First-principles data

Calculations on MgMnOSe in Pm with PBE yield a computed band gap of 0.00 eV.

Calculations on indium sesquioxide (In2O3) in P3121 with PBEsol yield a computed band gap of 0.27 eV. When In2O3 (Ia-3) is measured, the optical gap is 3.7 eV (roughly, the onset of strong absorption, above a weak onset, at an unstated temperature).

With LDA, we obtain for In4NAs3 in Cmmm a computed band gap of 0.00 eV.

Calculations on Sc2AlGaSiO8 in Cm with PBE0 yield a computed band gap of 6.21 eV.